Computed values

compound  symmetry  theory  volume [Å³/atom]  expt.
Ca2MgPd4Ge3  P-4m2  DFT-r2SCAN  19.0  -
Mn₅(SO₃)₂(SO₄)(OH)₄·2H₂O  No. 11  r2SCAN+U  10.8  volume 10.86 Å³/atom (293 K, diffraction)
Rb2TlNpF8  I-4m2  DFT-r2SCAN  19.0  -
Tl₂U₃TiO₁₂  No. 166  DFT-r2SCAN  17.8  -
CaMgTi₂O₆  No. 15  DFT-r2SCAN  13.7  -
TlCu₂RuCl₈  No. 2  r2SCAN+U+rVV10  23.9  -
Nb₂FeGe₂  No. 12  DFT-r2SCAN  15.4  -
Rb₅ScO₄  No. 59  DFT-r2SCAN  23.6  -
Y₈PtP₃Se₄  No. 166  DFT-r2SCAN  23.7  -
Mg14ZnSb  P-6m2  DFT-r2SCAN  21.9  -
Y₂PtAgAl₄  No. 38  DFT-r2SCAN  19.2  -
Ba₂CuMgFe₂F₁₄  No. 15  r2SCAN+U  13.1  -
In3PuS6  P21/m  DFT-r2SCAN  22.1  -
ThAsTe  No. 129  r2SCAN+rVV10  27.3  -
Cs₃Eu₂Cl₉  No. 164  r2SCAN+rVV10  32.5  -
Rh₆ZnAs₄  No. 187  DFT-r2SCAN  15.0  -
K₂Sc₂Sb₂O  No. 139  r2SCAN+rVV10  25.7  -
Al2O3  C2/c  DFT-r2SCAN  9.2  Al2O3 (R-3c): volume 8.50 Å³/atom (diffraction)
Co2Ni3Pt3  Immm  DFT-r2SCAN  12.6  -
Sc₁₃Co₂  No. 2  DFT-r2SCAN  22.9  -
Pd4Si  Fdd2  DFT-r2SCAN  15.2  -
BaZnP  No. 12  r2SCAN+rVV10  27.2  -
UAsSe₄  No. 10  r2SCAN+rVV10  27.5  -
ReOBr₄  No. 87  r2SCAN+rVV10  25.5  -